Task: estimate the rev-vdW-DF2 result for CdMgO$_4$Sn$_2$ (#99).
Answer: V/N 17.1 Å3/atom

Q: What does PBE0 give for AlIn$_2$O$_6$Sc (#146) (R3 order with 42% unlike pairs)?
A: The theoretical band gap is 5.25 eV.

Task: estimate the PBE result for Ba2ZrTiO6 (Fm-3m) (remark: doubtful: it includes the strain energy of another functional's geometry).
Answer: E$_{form}$ -3.15 eV atom⁻¹

Q: What does PBEsol give for PbCl2-type H$_2$Yb (+1% uniaxial strain along [100]) (remark: doubtful)?
A: The a-axis lattice constant is 5.683 Å and the lattice parameter b is 3.470 Å.
As measured, H2Yb (Pnma) has a = 5.871, b = 3.561, c = 6.763 Å (diffraction, on the paper's own axes).